Calculated properties

In the lab, GeS (orthorhombic layered, Pnma) shows an ionisation energy of 5.74 eV (XPS).
Task: estimate the rev-vdW-DF2 result for a free-standing 2D crystal of orthorhombic GeS (1 layer).
Answer: ionization energy 5.11 eV

Q: What does PBEsol give for L11 NiCu(10-10) surface (3.6 Å film)?
A: The density of states within about 0.2 eV of the Fermi level is 1.484 states/eV per atom.